Computed values

Within GGA-PBEsol, Sr2PtAuAl12 [I4/mmm] is found to have a volume of 19.9 Å³ per atom.

Within r²SCAN, cubic CsPbCl3 [Pm-3m] is found to have a volume of 36.6 Å³ per atom. In experiments on it, the volume is 35.22 Å³/atom (diffraction).

In2Al5P3Sb4 [R3m] was studied in GGA-PBEsol, where its volume equals 26.7 Å³ per atom.

Sc3Zn2In [P4/mmm] was studied in PET-OMat-S (machine-learned potential), where its volume equals 20.1 Å³ per atom.

Sb8S9 [R-3m] (-1.6% uniaxial strain along [1-100]) was studied in SevenNet-l3i5+D3(BJ) (machine-learned potential), where its volume equals 23.9 Å³ per atom.

Within r²SCAN, lithium aluminum disulfide [R-3m] is found to have a volume of 19.5 Å³ per atom.

C2H12B2N2 [P21/c] (at 2 GPa) was studied in r2SCAN+D3(BJ), where its volume equals 6.5 Å³ per atom. As measured, C2H12B2N2 (P21/c) at ambient pressure has a volume of 7.55 Å³/atom (100 K, diffraction).

C28H22O2S4 [P21/c] (at 1 GPa) was studied in rVV10, where its volume equals 9.9 Å³ per atom. As measured, C28H22O2S4 (P21/c) at ambient pressure has a volume of 10.96 Å³/atom (173 K, diffraction).

Within rev-vdW-DF2, HfVS3Te [P3m1] (+3% biaxial strain in the (0001) plane) is found to have a volume of 22.9 Å³ per atom.

In4Te2SeS [R3m] (+0.75% biaxial strain in the (0001) plane) was studied in rVV10, where its volume equals 33.1 Å³ per atom.

Within MACE-MPA-0 (machine-learned potential), CaO [Pm-3m] (at 6 GPa) is found to have a volume of 12.1 Å³ per atom. Experimentally, CaO (Fm-3m) at ambient pressure has a volume of 13.92 Å³/atom (300 K, diffraction).

C6H10Cl4N4Pt [P-1] was studied in HSE06+D3, where its volume equals 12.8 Å³ per atom. In the lab, C6H10Cl4N4Pt (P-1) shows a volume of 12.77 Å³/atom (293 K, diffraction).